Calculated properties

Compound	Space group	Case	Functional	Remark	Result	measured
ordered Hf0.5Zr0.5S2	C2/c, no. 15	-	rVV10	-	heat of formation -1.70 eV per atom	-
Ba3La3AlGa2Si3	C2, no. 5	on the lattice of Ca3La3AlGa2Si3	DFT-HSE06	-	electronic DOS in a window of about ±0.4 eV centered on the Fermi energy 0.429 states/eV per atom	-
Ra3SrSe4	Cmmm, no. 65	-	DD-RSH-CAM	-	computed bandgap energy 3.67 eV	-
zinc-blende GaSb	F-43m	+1.5% biaxial strain in the (110) plane	DFT-r2SCAN	without LO-TO splitting	ω_max(Γ) 220 cm-1	GaSb (F-43m): highest zone-centre phonon = 226 cm⁻¹ (by Raman scattering, on a bulk sample)
magnesium azide	Fddd, no. 70	-	DFT-r2SCAN	doubtful	directionally averaged hole effective mass (harmonic mean) 3.580 m_0	-
CdHgZn4S6	P3m1, no. 156	-	DFT-PBEsol	-	lowest zone-center optical phonon frequency (negative if imaginary) 24.38 cm-1	-
SnSiGe2	P3m1	+4.5% uniaxial strain along [1-100]	GFN1-xTB (tight binding)	-	lowest zone-center optical phonon frequency (negative if imaginary) 25.84 cm-1	-
TiMo3S2Se6	P3m1, no. 156	-	HSE06+D3(BJ)	-	computed bandgap energy 0.00 eV	-
SnGe7Si4	P1, no. 1	-	DFT-PBEsol	doubtful: the gap is so narrow that the bands may be inverted	electron effective mass 0.07 m_0	-
Ti3MoAl4	C2, no. 5	-	DFT-HSE06	doubtful: it includes the strain energy of another functional's geometry	heat of formation -0.32 eV per atom	-
CaBiAlO4	C2/m	-	DFT-r2SCAN	-	heat of formation -2.45 eV per atom	-
silver indium selenide	R-3m, no. 166	-0.75% uniaxial strain along [1-100]	DFT-PBEsol	-	electronic DOS in a window of about ±0.2 eV centered on the Fermi energy 0.375 states/eV per atom; average v_F 4.675 10⁵ m/s; energy difference ΔE with respect to the unstrained lattice 0.261 meV/atom; σ_uniaxial (tensile > 0) -0.523 GPa	-
ordered Cd0.5Zn0.5S	P3m1, no. 156	+2% biaxial strain in the (0001) plane, other dimensions held	MACE-MPA-0 (machine-learned potential)	-	energy difference ΔE with respect to the unstrained lattice 7.066 meV/atom; mean in-plane stress (negative in compression) 2.336 GPa	-
aluminum nitride	Fm-3m, no. 225	-3% biaxial strain in the (110) plane, other dimensions held	PBEsol+D3	-	computed min. direct gap 6.474 eV	AlN (F-43m): smallest direct gap = 5.93 eV (film, spectroscopic ellipsometry)
Mn3V2O8	P-1	on the lattice of Zn3V2O8	CHGNet 0.3.0 (machine-learned potential)	-	lowest zone-center optical phonon frequency (negative if imaginary) -95.25 cm-1	-
GdZn2Al2	I4/mmm, no. 139	-	DFT-PBEsol	-	C13 65.50 GPa; C33 135.9 GPa; C44 68.16 GPa; maximum site-projected spin moment 7.041 μB; ν_H 0.238; aggregate compressional wave velocity V_P 5.037 km s⁻¹	-
Fr4Br3I	Cmmm	-	DFT-r2SCAN	without LO-TO splitting	ω_max(Γ) 77 cm-1	-
W4TiN5	P-6m2	-	WC	-	computed bandgap energy 0.00 eV	-
GeSi5	P3m1, no. 156	at 1.5 GPa	DFT-r2SCAN	-	lowest zone-center optical phonon frequency (negative if imaginary) 89.54 cm-1; mean κ_lat (T = 300 K) 75.30 W m⁻¹ K⁻¹; κ_lat ⊥ c at 300 K 84.76 W m⁻¹ K⁻¹; mean phonon thermal conductivity κ_ph at 300 K, excluding phonon-isotope scattering 85.37 W m⁻¹ K⁻¹	-
Cs3Li3P2	R-3m	-	PBEsol+D3	-	heat of formation -0.56 eV per atom	-
TiWCrC3	P3m1, no. 156	on the lattice of TiWTaC3	DFT-PBEsol	-	lowest zone-center optical phonon frequency (negative if imaginary) 66.56 cm-1	-
ScAl4P5	I-4, no. 82	-	GFN1-xTB (tight binding)	without LO-TO splitting	ω_max(Γ) 399 cm-1	-
2H-tungsten ditelluride	-	-	r²SCAN+rVV10	-	mass per unit volume 9.458 g/cm³; nearest-neighbor distance averaged over all atoms 2.723 Å; unit cell dimension a 3.539 Å; lattice parameter c 14.21 Å; mean distance between the tellurium site and the 3 closest atoms 2.723 Å	WTe2 (Pmn21): density = 9.43 g/cm³
SrCaCd2	Fm-3m	on the lattice of SrCaAg2	r²SCAN+SOC	-	electronic DOS in a window of about ±0.2 eV centered on the Fermi energy 0.628 states/eV per atom; average v_F 6.265 10⁵ m/s	-